DFT results

indium(110) surface [Im$\bar{3}$m, #229], 10.5 Å film; PW91 (remark: doubtful); mean density of states in a window of roughly ±0.2 eV centred on E$_{F}$: 0.466 states/eV per atom
In$_{4}$NP$_{3}$(11$\bar{2}$0) surface [R3m, #160], 10.2 Å film; DFT-PBE; ionization energy: 5.13 eV
Mg$_{2}$Zn$_{2}$TeSe$_{3}$ [R3m, #160]; r2SCAN+SOC; computed band gap: 0.78 eV
PdSi [P213]; DFT-PBE; volume per atom: 14.6 Å^3/atom; vs lab value: PdSi (Pnma): volume = 14.65 Å³/atom (diffraction)
CsAuO(100) surface [Cmcm, #63], 8.7 Å film; DFT-r2SCAN; ionization energy: 2.99 eV
Ga$_{2}$AlAsSb$_{2}$ [F222, #22]; r2SCAN+D3(BJ); mean density of states in a window of roughly ±0.4 eV centred on E$_{F}$: 0.343 states/eV per atom
HfZr$_{2}$TiN$_{2}$ [Amm2, #38], O$_{N}$ (next to 2 Hf, 2 Ti and 2 Zr), 1 in 8; DFT-PBEsol; substitution energy: -1.45 eV
Zn$_{5}$S$_{3}$SeTe(010) surface [Imm2, #44], 7.9 Å film; DFT-r2SCAN; electron affinity (EA): 3.42 eV
PbSe, (001) film, about 9 Å thick, with Ba for the outermost Pb; WC; ionization energy: 3.67 eV
W5Mo2 [Fmmm]; DFT-r2SCAN; computed band gap: 0.00 eV
NiAs-type MgTe [P63/mmc], (10-10) surface, 11.0 Å film; DFT (LDA); surface energy γ: 0.57 J m-2
ordered Sn$_{0.5}$Ge$_{0.5}$O$_{2}$ [Pmn2$_{1}$, #31], neutral V$_{Sn}$, 24-atom cell; DFT (LDA); net spin magnetisation per cell: 3.94 Bohr magnetons; max. atomic spin moment m$_{s}$: 0.577 Bohr magnetons
tungsten diselenide [P6$_{3}$/mmc, #194], neutral W$_{i}$, under -3% of biaxial strain in the (0001) plane, 24-atom cell; rVV10; computed largest spacing between adjacent energy levels near the Fermi level: 0.277 eV; computed electronic gap between occupied and empty levels: 0.000 eV; vs lab value: undoped WSe2 (P63/mmc): band gap = 1.2 eV (indirect)
MgCuSn [F-43m]; DFT-PBEsol; volume per atom: 19.4 Å^3/atom; vs lab value: volume = 20.09 Å³/atom (diffraction)
InCu$_{3}$O$_{2}$(0001) surface [R$\bar{3}$m, #166], 9.7 Å film; DFT-r2SCAN; electron affinity (EA): 4.41 eV
Pd$_{2}$Ni$_{3}$, (100) film, about 7 Å thick ({211} on the underlying cubic axes), with Pt for the outermost Pd; PW91; net magnetization: 0.57 μ_B/atom